Ti-Ta-Ru-Cu compound TiTaRuCu (F-43m), at 2 GPa by PBE => unit-cell parameter a 6.217 angstrom, ρ 10.88 g/cc, average nearest-neighbor distance ⟨d_NN⟩ 2.692 angstrom
calcium tin iodide (Ca3SnI8) (P3m1), +0.5% biaxial strain in the (0001) plane by rev-vdW-DF2 => unit-cell parameter a 4.491 angstrom, cell parameter along the c axis 27.83 angstrom, ρ 4.284 g/cc, average nearest-neighbor distance ⟨d_NN⟩ 3.153 angstrom, shortest I nearest-neighbour distance 3.137 angstrom, longest I bond length in the first coordination shell 3.202 angstrom
double perovskite MgLa2TiO6, +1.6% uniaxial strain along [100] by PBEsol => unit-cell parameter a 5.612 angstrom, cell length b 5.543 angstrom, cell parameter along the c axis 9.585 angstrom, ρ 6.117 g/cc, average nearest-neighbor distance ⟨d_NN⟩ 2.056 angstrom, shortest La nearest-neighbour distance 2.392 angstrom; vs experiment: MgLa2TiO6 (P21/c): a = 5.564 Å (powder XRD, on the paper's own axes)
scandium aluminum nitride (Sc3AlN4) (Cmmm), +1.6% biaxial strain in the (001) plane by PBEsol => unit-cell parameter a 6.273 angstrom, cell length b 8.944 angstrom, cell parameter along the c axis 3.077 angstrom, ρ 4.191 g/cc, average nearest-neighbor distance ⟨d_NN⟩ 2.179 angstrom, shortest Sc nearest-neighbour distance 2.197 angstrom